Computed values

formula; space group; case; theory; result; experimental value
In1 Se2; C2/m, no. 12; -; r2SCAN+rVV10; heat of formation -0.51 eV per atom; -
Lu14ZrTe18; P-1; -; r2SCAN+rVV10; "density ρ 8.48 g/cc; formation energy with respect to competing phases 26 meV atom⁻¹; cohesive energy 4.91 eV per atom; DOS at the Fermi level 0.38 per eV per atom"; -
Al7 Ni6 Ru2 Si2; P-3m1, no. 164; -; DFT (r2SCAN); V/N 12.4 Å³ per atom; -
double perovskite Ca2GaTaO6; -; (11-2) face; DFT (r2SCAN); γ_surf 1.45 J m⁻²; -
Ag3 P6 Si3 Sn2; I-43m, no. 217; -; r2SCAN+rVV10; "elastic shear modulus 40 GPa; Young's modulus 103 GPa"; -
Ba1 Co8 Mn3 Sn5; P4/mmm, no. 123; -; DFT (r2SCAN); heat of formation -0.10 eV per atom; -
Co1 Ga6 K1; P4/mmm, no. 123; (001) face; r2SCAN+rVV10; γ_surf 0.71 J m⁻²; -
CsZr18Si18Te18; I4/mmm; -; r2SCAN+rVV10; total magnetic moment per atom 0.00 μB per atom; -
Rh1 S14 V7; P-3, no. 147; (0001) face; DFT (r2SCAN); non-dissociative H2 adsorption energy with the r2SCAN functional -0.41 eV; -
Ga1 Ni2 Si2; I4/mmm, no. 139; (116) face, spin-paired calculation; DFT (r2SCAN); γ_surf 0.64 J m⁻²; -
Mg5 P10 Si2 Sn3; I-4, no. 82; -; r2SCAN+rVV10; "density ρ 3.03 g/cc; formation energy with respect to competing phases 6 meV atom⁻¹; cohesive energy 3.67 eV per atom"; -
Be1 Cu2 S2 Se2 Si1; P1, no. 1; -; hybrid DFT (HSE06); total magnetic moment per atom 0.00 μB per atom; -
Pb2 Sn1 Sr3 Te6; C2/m, no. 12; (001) face; DFT (r2SCAN); γ_surf 0.31 J m⁻²; -
Li2 O7 Sn3; P-1, no. 2; -; r2SCAN+rVV10; "density ρ 5.62 g/cc; formation energy with respect to competing phases 91 meV atom⁻¹; cohesive energy 4.74 eV per atom"; -
Br23 Cs8 Pb8 Tl1; Cm, no. 8; -; r2SCAN+rVV10; V/N 39.7 Å³ per atom; -
Bi1 Ga1 O6 W1; P31c, no. 159; -; DFT (r2SCAN); r2SCAN electronic dielectric constant 5.27; -
MgO2; Pa-3; -; DFT (r2SCAN); "elastic shear modulus 94 GPa; Young's modulus 230 GPa"; -
Ni7 Pt1; Fm-3m, no. 225; (111) face; RPBE; N adsorption energy (RPBE) -0.08 eV; -
Al2 C3 Y2; R-3m, no. 166; -; DFT (r2SCAN); V/N 14.0 Å³ per atom; -
chalcopyrite AgInSe2; I-42d; -; r2SCAN+rVV10; V/N 27.6 Å³ per atom; volume 27.00 Å³/atom (diffraction)
cristobalite-type PON; I212121, no. 24; -; DFT (r2SCAN); total magnetic moment per atom 0.00 μB per atom; -
BiCuO3; R3c; -; DFT (r2SCAN); "largest atomic magnetic moment 0.75 μB; spontaneous magnetization 0.00 T; energy gain of the FM state over the most stable alternative spin configuration -116 meV per magnetic atom"; -
In2 Ru3 Zr2; I4/mmm, no. 139; -; DFT (r2SCAN); "elastic shear modulus 71 GPa; Young's modulus 184 GPa"; -
Co16 Ga1 Ge15 Nb16; I-43m, no. 217; -; DFT (r2SCAN); heat of formation -0.49 eV per atom; -